Simulation summary

monoclinic Co6 Ga4 Mn1 V1 (C2/m, #12) was studied in SevenNet-0 (machine-learned potential), where its average volume per atom equals 11.9 A^3/atom.
orthorhombic Pt1 Ru1 Si2 Zr2 (Pmn2₁, #31) was studied in DFT-PBEsol, where its average volume per atom equals 15.9 A^3/atom.
TiSi3O8 (Pmmm) was studied in mBJ, where its calculated Eg equals 2.13 eV.
In experiments on unstrained Au3Cu (Pm-3m), the volume is 17.07 Å³/atom (diffraction). Within DFT-r2SCAN, L12 Au₃Cu (-1% isotropic strain within the (110) plane) is found to have an average volume per atom of 16.0 A^3/atom.
Within rev-vdW-DF2, hexagonal Cu2 Mg3 Sr1 (P6/mmm, #191) (fixed SrMg₃Ag₂ cell) is found to have a DOS within ~0.2 eV of EF of 0.521 states/eV per atom.
Al4RhNi (I422) was studied in DFT-r2SCAN, where its calculated Eg equals 0.00 eV.
Within DFT (LDA), monoclinic Ca6 O2 Se3 (C2/m, #12) (+1% isotropic strain within the (001) plane) is found to have a calculated Eg of 0.00 eV.
HfSnO4 (P-421m) was studied in DFT-PBEsol, where its average volume per atom equals 12.4 A^3/atom.